Computed values

Ta2MoCo9 intermetallic [R-3m, no. 166] by PET-OMat-S (machine-learned potential) → isotropic shear modulus μ (Hill approximation) 117.1 GPa, Hill-averaged Young's modulus 299.1 GPa, elastic stiffness c11 397.5 GPa, elastic stiffness c12 161.0 GPa, elastic stiffness c13 119.2 GPa, elastic stiffness c33 416.7 GPa
fcc Fe by SevenNet-0 (machine-learned potential) (remark: not the ground state) → isotropic shear modulus μ (Hill approximation) 53.95 GPa, Hill-averaged Young's modulus 108.1 GPa, elastic stiffness c11 48.49 GPa, elastic stiffness c12 29.98 GPa, elastic stiffness c44 138.6 GPa, Poisson's ratio (Hill) 0.002; vs observed: Young's modulus = 120 GPa (austenite (fcc), 1185 K, dynamic technique), C11 = 154 GPa (γ (fcc), single crystal, 1428 K, adiabatic, approximate), C12 = 122 GPa (fcc, 1428 K), C44 = 77 GPa (γ (fcc), single crystal, 1428 K, adiabatic, approximate); Fe (Im-3m): shear modulus = 81.6 GPa (293 K), Poisson's ratio = 0.29 (Armco iron)
WZ InP by LDA → isotropic shear modulus μ (Hill approximation) 33.42 GPa, Hill-averaged Young's modulus 86.66 GPa, elastic stiffness c11 119.4 GPa, elastic stiffness c12 52.29 GPa, elastic stiffness c13 39.35 GPa; vs observed: InP (F-43m): shear modulus = 34.3 GPa (isotropic average of measured elastic constants), Young's modulus = 95 GPa (polycrystal)
ordered Cd0.75Zn0.25Se [P-43m, no. 215] by Stillinger-Weber (force field) → isotropic shear modulus μ (Hill approximation) 31.63 GPa, Hill-averaged Young's modulus 80.19 GPa, elastic stiffness c11 91.60 GPa, elastic stiffness c12 40.42 GPa, elastic stiffness c44 36.45 GPa, Poisson's ratio (Hill) 0.268
SiGe [P-6m2] by Tersoff (force field) → isotropic shear modulus μ (Hill approximation) 55.51 GPa, Hill-averaged Young's modulus 137.1 GPa, elastic stiffness c11 165.4 GPa, elastic stiffness c12 53.51 GPa, elastic stiffness c13 40.44 GPa, elastic stiffness c33 175.9 GPa
ZrNbWC3 [P3m1] by MACE-MPA-0 (machine-learned potential) → isotropic shear modulus μ (Hill approximation) 164.3 GPa, Hill-averaged Young's modulus 423.4 GPa, elastic stiffness c11 525.2 GPa, elastic stiffness c12 198.1 GPa, elastic stiffness c13 258.1 GPa, elastic stiffness c33 534.0 GPa
ordered WTaSi1.5Ge0.5 [Pmm2, no. 25] by PET-OMAD-S (machine-learned potential) → isotropic shear modulus μ (Hill approximation) 64.31 GPa, Hill-averaged Young's modulus 173.5 GPa
barium silver arsenide BaAgAs [P63/mmc, no. 194] by PBE+D3(BJ) → isotropic shear modulus μ (Hill approximation) 32.92 GPa, Hill-averaged Young's modulus 80.78 GPa, elastic stiffness c11 110.7 GPa, elastic stiffness c12 33.93 GPa, elastic stiffness c13 25.55 GPa, elastic stiffness c33 67.19 GPa
Ba3F2In2O5 [I4/mmm, no. 139] by PBEsol → isotropic shear modulus μ (Hill approximation) 36.98 GPa, Hill-averaged Young's modulus 98.36 GPa, elastic stiffness c11 155.8 GPa, elastic stiffness c12 88.87 GPa, elastic stiffness c13 64.81 GPa
antifluorite Mg2Pb by PBEsol → isotropic shear modulus μ (Hill approximation) 22.57 GPa, Hill-averaged Young's modulus 56.70 GPa, elastic stiffness c11 64.80 GPa, elastic stiffness c12 25.65 GPa, elastic stiffness c44 24.83 GPa, Poisson's ratio (Hill) 0.256; vs observed: shear modulus = 28.3 GPa, Young's modulus = 68.2 GPa, C11 = 71.7 GPa, C12 = 22.1 GPa, C44 = 30.9 GPa, Poisson's ratio = 0.21
yttrium gallium oxide Y3GaO6 [R3, no. 146] by SevenNet-0 (machine-learned potential) → isotropic shear modulus μ (Hill approximation) 57.21 GPa, Hill-averaged Young's modulus 151.2 GPa, elastic stiffness c11 253.1 GPa, elastic stiffness c12 134.6 GPa, elastic stiffness c13 93.76 GPa, elastic stiffness c33 165.4 GPa
MnCoPdFe intermetallic [P4mm, no. 99] by MACE-MPA-0 (machine-learned potential) → isotropic shear modulus μ (Hill approximation) 52.51 GPa, Hill-averaged Young's modulus 139.3 GPa, Poisson's ratio (Hill) 0.326
Hg6S3SeTe2 [P31m, no. 157] by Stillinger-Weber (force field) → isotropic shear modulus μ (Hill approximation) 17.70 GPa, Hill-averaged Young's modulus 47.90 GPa, elastic stiffness c11 77.05 GPa, elastic stiffness c12 44.57 GPa, elastic stiffness c13 39.96 GPa, elastic stiffness c33 86.29 GPa
ordered CuIn0.75Ga0.25O2 [C2/m, no. 12] by MACE-MPA-0+D3(BJ) (machine-learned potential) → isotropic shear modulus μ (Hill approximation) 36.15 GPa, Hill-averaged Young's modulus 98.82 GPa, Poisson's ratio (Hill) 0.367, polycrystalline longitudinal elastic wave velocity vl 5.265 km/s, shear sound speed (polycrystalline) 2.414 km/s, Debye temperature derived from elastic moduli 341.6 K
Ge11Si [P3m1, no. 156] by PBEsol → isotropic shear modulus μ (Hill approximation) 47.43 GPa, Hill-averaged Young's modulus 115.9 GPa, elastic stiffness c11 138.1 GPa, elastic stiffness c12 39.78 GPa, elastic stiffness c13 27.32 GPa, elastic stiffness c33 159.4 GPa
ordered Sn0.25Ge0.25Si0.5O2 [Immm, no. 71] by MACE-MPA-0 (machine-learned potential) → isotropic shear modulus μ (Hill approximation) 138.5 GPa, Hill-averaged Young's modulus 346.8 GPa, Poisson's ratio (Hill) 0.252, polycrystalline longitudinal elastic wave velocity vl 8.768 km/s, shear sound speed (polycrystalline) 5.049 km/s, Debye temperature derived from elastic moduli 786.4 K
Cs2VPbCl6 [Fm-3m] by PBEsol → isotropic shear modulus μ (Hill approximation) 14.68 GPa, Hill-averaged Young's modulus 38.32 GPa, elastic stiffness c11 69.83 GPa, elastic stiffness c12 14.21 GPa, elastic stiffness c44 9.29 GPa, maximum local spin moment 2.541 μ_B
3C-GaP by LAK → isotropic shear modulus μ (Hill approximation) 55.99 GPa, Hill-averaged Young's modulus 136.2 GPa, elastic stiffness c11 132.4 GPa, elastic stiffness c12 53.69 GPa, elastic stiffness c44 70.89 GPa; vs observed: shear modulus = 56.5 GPa, Young's modulus = 140 GPa, C11 = 141.2 GPa (single crystal, 300 K), C12 = 62.53 GPa (zincblende, single crystal, 300 K, n-type, 1-8e16 cm-3), C44 = 70.47 GPa (zincblende, single crystal, 300 K, n-type, 1-8e16 cm-3)
CSi7 [P-43m, no. 215] by SevenNet-l3i5 (machine-learned potential) → isotropic shear modulus μ (Hill approximation) 41.88 GPa, Hill-averaged Young's modulus 111.0 GPa, elastic stiffness c11 144.0 GPa, elastic stiffness c12 86.87 GPa, elastic stiffness c44 54.13 GPa
MoO12S3 [R-3, no. 148] by PET-OMAD-S (machine-learned potential) → isotropic shear modulus μ (Hill approximation) 100.7 GPa, Hill-averaged Young's modulus 217.6 GPa, elastic stiffness c11 191.8 GPa, elastic stiffness c12 -17.88 GPa, elastic stiffness c13 61.36 GPa, elastic stiffness c33 214.1 GPa
Zr2Ga3Al3 [P-4m2] by PET-OMAD-S (machine-learned potential) → isotropic shear modulus μ (Hill approximation) 51.56 GPa, Hill-averaged Young's modulus 130.9 GPa, elastic stiffness c11 149.0 GPa, elastic stiffness c12 66.89 GPa, elastic stiffness c13 68.43 GPa, elastic stiffness c33 145.9 GPa
yttrium scandium aluminum nitride YSc2AlN4 [P2/m, no. 10] by PET-OMAD-S (machine-learned potential) → isotropic shear modulus μ (Hill approximation) 127.6 GPa, Hill-averaged Young's modulus 313.4 GPa, Poisson's ratio (Hill) 0.228, polycrystalline longitudinal elastic wave velocity vl 8.701 km/s, shear sound speed (polycrystalline) 5.167 km/s, Debye temperature derived from elastic moduli 757.6 K
HfSnS4 [R-3m] by SevenNet-0 (machine-learned potential) → isotropic shear modulus μ (Hill approximation) 19.32 GPa, Hill-averaged Young's modulus 53.98 GPa, elastic stiffness c11 105.3 GPa, elastic stiffness c12 70.08 GPa, elastic stiffness c13 81.94 GPa, elastic stiffness c33 117.4 GPa
platinum palladium nickel silicide PtPdNiSi [Pmc21, no. 26] by PET-OMat-S (machine-learned potential) → isotropic shear modulus μ (Hill approximation) 44.40 GPa, Hill-averaged Young's modulus 122.8 GPa, Poisson's ratio (Hill) 0.382, polycrystalline longitudinal elastic wave velocity vl 4.500 km/s, shear sound speed (polycrystalline) 1.964 km/s, Debye temperature derived from elastic moduli 273.9 K